Calculated properties

| formula | space group | case | functional | remark | result | experiment |
|---|---|---|---|---|---|---|
| Ga7P2As4Sb | #160 | - | HISS | - | theoretical minimum direct band gap 0.856 eV | - |
| Li2MgTiSe4 | P2/m | - | DFT (PBEsol) | without LO-TO splitting | maximum zone-center phonon frequency (no LO-TO splitting) 316 cm⁻¹ | - |
| NaLi2BiI6 (sodium lithium bismuth iodide) | #146 | - | PET-OMat-S (machine-learned potential) | - | elastic stiffness constant C44 5.96 GPa; isotropic Poisson ratio (VRH) 0.304; aggregate compressional wave velocity V_P 2.265 km/s; transverse acoustic velocity v_T in polycrystalline form 1.202 km/s; elastic Debye temperature θ_D 120.2 K | - |
| NaZnSb (sodium zinc antimonide) | #187 | - | DFT (PBEsol) | - | atomic volume 27 A^3/atom | NaZnSb (P4/nmm): volume = 24.61 Å³/atom (diffraction) |
| ordered Si0.5Ge0.5 | #115 | - | DFT (r2SCAN) | - | unit-cell edge length a 3.924 Å; unit-cell parameter c 11.10 Å; ρ_calc 3.914 g/cm^3; ⟨d_NN⟩ 2.391 Å | - |
| La3Y3InGa2Ge3 | C2 | - | DFT (r2SCAN) | - | wavenumber of the lowest-lying optical phonon at the Brillouin zone centre (negative if imaginary) 67.82 cm⁻¹ | - |
| rock salt PbTe | #225 | +1.5% axial strain in the [110] direction | DFT (r2SCAN) | - | strain energy E_s 1.178 meV atom⁻¹; uniaxial stress (tension positive) 0.725 GPa | - |
| intermetallic TiMo5Pt2 | #115 | - | DFT (r2SCAN) | - | density of states N(E) averaged over approximately E_F ± 0.2 eV 1.047 states/eV per atom | - |
| Ta3HfV2C6 (tantalum hafnium vanadium carbide) | #99 | - | hybrid DFT (HSE06) | - | atomic volume 11 A^3/atom | - |
| intermetallic WMoIrRu | #47 | - | rev-vdW-DF2 | - | density of states N(E) averaged over approximately E_F ± 0.2 eV 0.773 states/eV per atom; mean Fermi velocity ⟨v_F⟩ 6.118 10⁵ m/s | - |
| Rb2AuH5 (rubidium gold hydride) | #107 | (001) in-plane biaxial strain of +3.6% | WC | - | wavenumber of the lowest-lying optical phonon at the Brillouin zone centre (negative if imaginary) 59.55 cm⁻¹ | - |
| Sn4SSeTe2 | R-3m | at 1.5 GPa | DFT (r2SCAN) | - | unit-cell edge length a 4.310 Å; unit-cell parameter c 41.90 Å; ρ_calc 6.216 g/cm^3; ⟨d_NN⟩ 2.999 Å; distance from sulfur to the closest atom in its first coordination shell 2.916 Å; maximum first-shell bond length around sulfur 2.916 Å | - |
| SeO2 | #26 | - | HSE06+BSE | - | binding energy of the lowest zero-momentum exciton 1.274 eV; spectral position of the lowest-energy bright exciton 4.241 eV; refractive index at 589 nm including excitonic effects 2.135 | SeO2 (P42/mbc): refractive index = 1.76 (at 589 nm) |
| Ba3BSbO3 | #194 | - | PET-OMat-S (machine-learned potential) | without LO-TO splitting | maximum zone-center phonon frequency (no LO-TO splitting) 1143 cm⁻¹ | - |
| Cs2Cd2F4BrCl | #107 | - | r2SCAN+D4 | doubtful | m_h* (harmonic average over directions) 3.285 m_e | - |
| intermetallic Ta2IrCo5 | #38 | - | hybrid DFT (HSE06) | - | heat of formation 0.1 eV atom⁻¹ | - |
| ordered Hf0.5Zr0.5SeTe | #187 | - | BEEF-vdW | - | atomic volume 30 A^3/atom | - |
| ordered Cd0.2Mg0.8O | #119 | +2.25% [001]/[100] shear strain | DFT (PBEsol) | - | strain energy E_s 1.167 meV atom⁻¹; τ 1.309 GPa | - |
| Hg4Zn2S3Se3 | #156 | - | BEEF-vdW | without LO-TO splitting | maximum zone-center phonon frequency (no LO-TO splitting) 293 cm⁻¹ | - |
| Li2MgZrSe4 (lithium magnesium zirconium selenide) | #10 | - | DFT (PBEsol) | - | m_h* (harmonic average over directions) 0.389 m_e; VRH shear modulus G 30.03 GPa; Young's modulus (Voigt–Reuss–Hill average) 74.57 GPa; isotropic Poisson ratio (VRH) 0.241; aggregate compressional wave velocity V_P 4.364 km/s | - |
| RbMg4P2Bi | #166 | - | DFT (PBEsol) | - | m_h* (harmonic average over directions) 0.192 m_e; VRH shear modulus G 23.33 GPa; Young's modulus (Voigt–Reuss–Hill average) 57.54 GPa; elastic stiffness constant C11 76.79 GPa; elastic stiffness constant C12 30.10 GPa | - |
| Ba6In2ON | Fm-3m | - | SCAN | - | atomic volume 34 A^3/atom | - |
| Rb2Sc2F4Br3Cl | I4mm | - | PET-MAD-S 1.6 (machine-learned potential) | - | atomic volume 25 A^3/atom | - |
| GeSn4C | #8 | at p = 4.5 GPa | LAK | - | density of states N(E) averaged over approximately E_F ± 0.2 eV 0.106 states/eV per atom | - |